Computed values

| crystal | space group | system | functional | remark | result | measured |
|---|---|---|---|---|---|---|
| rhombohedral LaY | R3m | - | rev-vdW-DF2 | - | N(E) within ~0.2 eV of E$_{F}$ 1.464 states/eV per atom | - |
| monoclinic Ge$_{4}$Se$_{3}$S | Pm | - | LDA | doubtful: it includes the strain energy of another functional's geometry | mixing energy relative to GeSe and GeS in the Pnma structure 5.159 meV/atom | - |
| cubic KCd$_{13}$ | Fm$\bar{3}$c | - | PBEsol | doubtful: the k-mesh, or the interpolation on it, may be too coarse | N(E) within ~0.4 eV of E$_{F}$ 0.229 states/eV per atom | - |
| trigonal YAl$_{2}$Ge$_{2}$ (11$\bar{2}$0) | P$\bar{3}$m1 | 6.4 Å film | LDA | - | N(E) within ~0.2 eV of E$_{F}$ 0.312 states/eV per atom | - |
| trigonal CdZnSSe (11$\bar{2}$0) | P3m1 | 8.2 Å film | PBE0@PBE | - | calculated E$_{g}$ (direct) 3.525 eV | Cd0.5Zn0.5S0.5Se0.5 (wurtzite, P63mc): band gap 2.45 eV (film, 300 K, optical transmission) |
| SnGe3F8 | C2 | - | PBEsol | - | direction-averaged hole mass m$_{h}$ (harmonic mean) 1.918 m0; mixing energy relative to SnF$_{2}$ and GeF$_{2}$ in the P41212 structure -4.546 meV/atom | - |
| trigonal CoAl$_{2}$ | P$\bar{3}$m1 | - | PET-OMat-S (machine-learned potential) | - | lowest zone-center optical phonon frequency (negative if imaginary) 163.5 cm^-1 | - |
| LiSc | P4/nmm | (100) surface, 8.0 Å film | PBEsol | - | average nearest-neighbour interatomic distance 3.037 Å; film thickness (nucleus to nucleus) 8.288 Å; minimum nearest-neighbour distance 2.935 Å | - |
| monoclinic Ba$_{2}$GeSe$_{2}$Te$_{2}$ | P2$_{1}$/m | Bi-for-Te substitution ($\mathrm{Bi_{Te}}$) (site 2 of 2), 1 in 8 | PBEsol | - | lattice constant a 7.349 Å; b lattice parameter 7.159 Å; unit-cell edge length c 9.259 Å; mean dopant–nearest-neighbour distance 2.682 Å; lattice volume change on a per-atom basis 0.274 % | - |
| trigonal InGaPSb (11$\bar{2}$0) | P3m1 | 4.2 Å film | LDA | - | EA 3.95 eV | - |
| hexagonal W$_{2}$AlN (10$\bar{1}$0) | P6$_{3}$/mmc | 9.8 Å film | r²SCAN | doubtful: it includes the strain energy of another functional's geometry | E$_{surf}$ 2.52 J m⁻² | - |
| Pb4SnTe5 | R-3m | (11-20) surface, 4.5 Å film | r²SCAN | - | ionisation energy 4.85 eV | - |